Within PBEsol, D022 TaAl3 in I4/mmm, tetragonal (remark: doubtful) is found to have a phonon contribution to the basal-plane electrical resistivity at 300 K of 24.32 uOhm cm, a c-axis resistivity due to electron-phonon scattering at 300 K of 22.45 uOhm cm, a λ of 0.121 and an electronic MFP λe (T = 300 K) of 30.07 nm. Experimentally, TaAl3 (I4/mmm) has a resistivity of 141.9 μΩ cm.
RhO2 in P42/mnm was studied in PBEsol, where its phonon contribution to the basal-plane electrical resistivity at 300 K equals 9.444 uOhm cm, its c-axis resistivity due to electron-phonon scattering at 300 K equals 12.36 uOhm cm, its λ equals 0.172 and its electronic MFP λe (T = 300 K) equals 11.93 nm. When RhO2 (P42/mnm) is measured, the resistivity is 80 μΩ cm (film, 295 K).
Within r2SCAN, TaMo in P4/nmm is found to have a phonon contribution to the basal-plane electrical resistivity at 300 K of 5.774 uOhm cm, a c-axis resistivity due to electron-phonon scattering at 300 K of 6.763 uOhm cm, a λ of 0.310 and an electronic MFP λe (T = 300 K) of 13.05 nm.
hcp Ag in P63/mmc (started as hcp) was studied in r2SCAN, where its phonon contribution to the basal-plane electrical resistivity at 300 K equals 2.026 uOhm cm, its c-axis resistivity due to electron-phonon scattering at 300 K equals 1.946 uOhm cm, its λ equals 0.153 and its electronic MFP λe (T = 300 K) equals 44.18 nm. As measured, Ag (Fm-3m) has a resistivity of 1.62 μΩ cm (300 K, conductivity) and an electron–phonon coupling constant of 0.1 (point-contact (transport-like) lambda, free-electron model, point-contact spectroscopy). As measured, Ag (fcc, Fm-3m) has a resistivity of 1.6 μΩ cm (293 K).